According to DFT (r2SCAN), Ba2CuSi2O7 (No. 113) has a volume of 15 Å³/atom. Experimentally, it has a volume of 15.19 Å³/atom (diffraction).